{"formula": "Ba2 Ca1 Cu1 F14 Sb2", "sg": "C2/c", "case": "Sb-121 Moessbauer spectrometry", "xc": "DFT-r2SCAN", "isomer shift (IS) at the Sb site relative to InSb [mm/s]": -8.83, "Sb quadrupole coupling constant [mm/s]": 8.55, "electric field gradient Vzz at Sb [×10²¹ V/m²]": -19.5, "EFG asymmetry parameter η at the Sb site": 0.21}
{"formula": "Rb2LaCeTe4", "sg": "P2/m", "xc": "r2SCAN+rVV10", "⟨q_Bader⟩(Rb) [e]": 0.78, "⟨q_Bader⟩(La) [e]": 1.77, "⟨q_Bader⟩(Ce) [e]": 1.73, "⟨q_Bader⟩(Te) [e]": -1.26}
{"formula": "Co1 Ni1 P2 Ti4", "sg": "Pm", "xc": "DFT-r2SCAN", "shortest Ni–P bond length [Å]": 2.23, "shortest Co–P bond length [Å]": 2.26, "shortest Ti–Co bond length [Å]": 2.45, "shortest Ti–P bond length [Å]": 2.53}
{"formula": "In3GaSb4", "sg": "I-42m", "xc": "r2SCAN+rVV10", "B/G": 1.93, "longitudinal sound velocity [km/s]": 3.79, "transverse speed of sound [km/s]": 2.10, "Debye-averaged speed of sound [km/s]": 2.33, "characteristic Debye temperature Θ [K]": 217, "minimum lattice thermal conductivity [W/(m K)]": 0.43}
{"formula": "Ag1 Ca1 Ga2 Zn2", "sg": "P-3m1", "xc": "DFT-r2SCAN", "magnitude of e²qQ/h at the Ga site [MHz]": 20.6, "position of the highest-frequency peak in the gallium NQR spectrum [MHz]": 10.3}
{"formula": "P1 Pd2 Pt2", "sg": "Ccc2", "xc": "DFT-r2SCAN", "shear elastic modulus [GPa]": 35.0, "modulus of elasticity [GPa]": 99.0, "Poisson ratio (ν)": 0.41, "density [g cm⁻³]": 14.2, "bulk modulus [GPa]": 193, "elastic anisotropy (universal index)": 1.0}
{"formula": "C13H20Cl2N2Ru", "sg": "Cc", "xc": "r2SCAN+rVV10 shifted to the HSE06 gap", "static refractive index n(0)": 1.77, "optical dielectric constant": 3.14, "index of refraction at 589 nm": 1.81, "optical birefringence (λ → ∞)": 0.042, "double refraction for 589 nm light": 0.041, "constringence": 33}
{"formula": "Mg2 Pb1 Rb4 Sn1", "sg": "Amm2", "xc": "DFT-r2SCAN", "calculated E_gap [eV]": 0.25}
{"formula": "Ni2 Rh1 Zn2", "sg": "C2/m", "xc": "DFT-r2SCAN", "N(EF) [per eV per atom]": 0.71}
{"formula": "Al1 La2 Zn5", "sg": "Cmcm", "xc": "DFT-r2SCAN", "ρλ figure of merit along the worst transport axis [×10⁻¹⁶ Ω m²]": 26.9}
{"formula": "ordered YZn2Ga0.5Al1.5", "sg": "P-4m2", "xc": "DFT-r2SCAN", "elastic constant C11 [GPa]": 146, "elastic constant C12 [GPa]": 42.7, "elastic constant C13 [GPa]": 62.2, "elastic constant C33 [GPa]": 137, "elastic constant C44 [GPa]": 56.9, "elastic constant C66 [GPa]": 55.7}
{"formula": "Li2 Mn1 S4 Si1", "sg": "I-4", "xc": "DFT-r2SCAN", "calculated E_gap [eV]": 2.79}
{"formula": "Ag1 S1 Sc1 Se1", "sg": "Cm", "xc": "r2SCAN with spin–orbit coupling", "bandgap (r2SCAN, SOC included) [eV]": 1.04}
{"formula": "Cl2 Cs1 Cu1 F1", "sg": "Fmmm", "xc": "r2SCAN+rVV10 shifted to the HSE06 gap", "static refractive index n(0)": 2.03, "optical dielectric constant": 4.14, "index of refraction at 589 nm": 2.29, "optical birefringence (λ → ∞)": 0.695, "double refraction for 589 nm light": 1.105, "direct absorption onset at α = 1 μm⁻¹ [eV]": 2.63}
{"formula": "La7SiBi2N2", "sg": "I4/mmm", "xc": "r2SCAN+rVV10", "⟨q_Bader⟩(La) [e]": 1.30, "⟨q_Bader⟩(Si) [e]": -1.99, "⟨q_Bader⟩(Bi) [e]": -1.74, "⟨q_Bader⟩(N) [e]": -1.81}
{"formula": "Ga3 Ir2 Sc2", "sg": "C2/m", "xc": "DFT-r2SCAN", "shortest Ir–Ga bond length [Å]": 2.53, "shortest Sc–Ir bond length [Å]": 2.80}
{"formula": "Au2 La8 Ni1", "sg": "C2/m", "xc": "DFT-r2SCAN", "free-carrier plasma frequency [eV]": 2.36, "Fermi velocity vF (rms) [×10⁵ m/s]": 2.74, "ρλ [×10⁻¹⁶ Ω m²]": 25.8, "minimum plasma frequency [eV]": 2.10, "ħω_p (max) [eV]": 2.51, "resistivity × MFP along the best axis [×10⁻¹⁶ Ω m²]": 23.9}
{"formula": "Cr1 Ge1 Te3 Tl1", "sg": "P21/m", "xc": "DFT-HSE06", "calculated smallest direct gap [eV]": 0.56}
{"formula": "Sr2MgAg", "sg": "Amm2", "xc": "DFT-r2SCAN", "remark": "metallic, and in good metals electrons carry most of the heat", "electron thermal conductivity ke at 300 K (WF law) [W/(m K)]": 34, "B/G": 2.46, "longitudinal sound velocity [km/s]": 3.15, "transverse speed of sound [km/s]": 1.62, "Debye-averaged speed of sound [km/s]": 1.81, "characteristic Debye temperature Θ [K]": 164, "minimum lattice thermal conductivity [W/(m K)]": 0.33}
{"formula": "Ga1 Ni5 Si1", "sg": "P4/mmm", "xc": "DFT-r2SCAN", "volume-specific absorption cross-section σ_abs/V of a small sphere in H₂O (400–700 nm) [μm²/μm³]": 21, "volume-specific absorption cross-section σ_abs/V of a small sphere in H₂O (700–1350 nm) [μm²/μm³]": 3.3}
{"formula": "C25H34O3", "sg": "P1", "xc": "r2SCAN+rVV10", "electron effective mass along the b axis [m_0]": 9.8}
{"formula": "In3 Mn1 Na3 O8", "sg": "R-3m", "xc": "r2SCAN+U", "distance to the convex hull [meV atom⁻¹]": 20, "density [g cm⁻³]": 5.24}
{"formula": "Sc8Zr2In", "sg": "C2/m", "xc": "DFT-r2SCAN", "N(EF) [per eV per atom]": 1.18}
{"formula": "Bi1 Na1 O12 P4", "sg": "P21/c", "xc": "DFT-r2SCAN", "mean Bader basin volume V_Bader of Na [Å^3]": 8.9, "mean Bader basin volume V_Bader of Bi [Å^3]": 16.6, "mean Bader basin volume V_Bader of P [Å^3]": 2.8, "mean Bader basin volume V_Bader of O [Å^3]": 15.9}
{"formula": "Gd5AgS8", "sg": "I-4", "xc": "DFT-r2SCAN", "electron occupation of the 4d subshell per silver atom": 9.9, "band center ε_4d − E_VBM of occupied Ag states [eV]": -2.86, "electron occupation of the 5d subshell per gadolinium atom": 1.8, "electron occupation of the 4f subshell per gadolinium atom": 7.1, "band center ε_4f − E_VBM of occupied Gd states [eV]": -4.77, "electron occupation of the 3p subshell per sulfur atom": 4.7}
{"formula": "Br2 C1 Gd1 Y1", "sg": "P3m1", "xc": "r2SCAN+rVV10", "conduction-band density-of-states effective mass [m_0]": 0.96, "CB effective density of states at 300 K [cm⁻³]": 2.4e+19, "energy of the next same-spin conduction band above the lowest conduction band [eV]": 3.40, "ΔE from CBM to opposite-spin CBM [eV]": 0.35, "hole mass [m_0]": 1.7, "valence band DOS mass [m_0]": 2.9}
{"formula": "Sn2(OH)2Cl6·5H2O", "sg": "C2/c", "xc": "r2SCAN+rVV10", "electron occupation of the 1s subshell per hydrogen atom": 0.4, "band center ε_1s − E_VBM of occupied H states [eV]": -6.69, "electron occupation of the 3p subshell per chlorine atom": 5.5, "band center ε_3p − E_VBM of occupied Cl states [eV]": -0.91}
{"formula": "ScTe", "sg": "P4/nmm", "xc": "r2SCAN+rVV10", "electron occupation of the 3d subshell per scandium atom": 2.0, "Sc 3d-band center vs. EF (occupied states) [eV]": -2.45, "electron occupation of the 5s subshell per tellurium atom": 1.7, "Te 5s-band center vs. EF (occupied states) [eV]": -12.52, "electron occupation of the 5p subshell per tellurium atom": 4.6, "Te 5p-band center vs. EF (occupied states) [eV]": -4.20}
{"formula": "C26H32N10NiS2", "sg": "P-1", "xc": "DFT-HSE06", "calculated E_gap [eV]": 4.95}
{"formula": "CuSbS2", "sg": "C2/c", "xc": "DFT-r2SCAN", "shear elastic modulus [GPa]": 17.6, "modulus of elasticity [GPa]": 44.5, "Poisson ratio (ν)": 0.26, "density [g cm⁻³]": 4.81, "bulk modulus [GPa]": 27.9, "elastic anisotropy (universal index)": 2.3, "experiment": "CuSbS2 (Pnma): bulk modulus = 49 GPa (single crystal, synchrotron single-crystal XRD in neon); CuSbS2 (chalcostibite, Pnma): density = 4.959 g/cm³ (natural mineral, specific gravity)"}
{"formula": "Ga12 Sn1 Zn6", "sg": "R-3m", "xc": "DFT-r2SCAN", "energy width ΔE of the hyperbolic window [eV]": 0.00, "mean interband ε″ (800–2500 nm)": 109}
{"formula": "Ba2 Cd1 O6 W1", "sg": "C2/m", "xc": "DFT-HSE06", "calculated E_gap [eV]": 4.61}